First-principles data

We ran HISS on Pt6AuAs (space group Fm-3m) and found that its calculated bandgap energy is 0.00 eV. When ordered Mg0.25Zn0.75Se (space group P-43m) is calculated with r²SCAN, the calculated bandgap energy is 2.13 eV. We ran HSE06 on WMoSSe3 (space group Pmn21) and found that its calculated bandgap energy is 1.39 eV. When HfMo2VC4 (space group I4/mmm) (in the HfNb2VC4 lattice) is calculated with r²SCAN, the calculated bandgap energy is 0.00 eV. When CoPt8 (space group I4/mmm) is calculated with LDA, the calculated bandgap energy is 0.00 eV. When Au2ZnSiS4 (space group I-4) is calculated with PBEsol+D3(BJ), the calculated bandgap energy is 0.71 eV. We ran MS1 on NbRhNi4 (space group F-43m) and found that its calculated bandgap energy is 0.00 eV. We ran HSE06 on wurtzite BeO (space group P6_3mc) (+3.6% uniaxial strain parallel to [1-100]) and found that its calculated bandgap energy is 9.21 eV. Measurements on unstrained BeO (wurtzite, P63mc) find a band gap of 10.6 eV.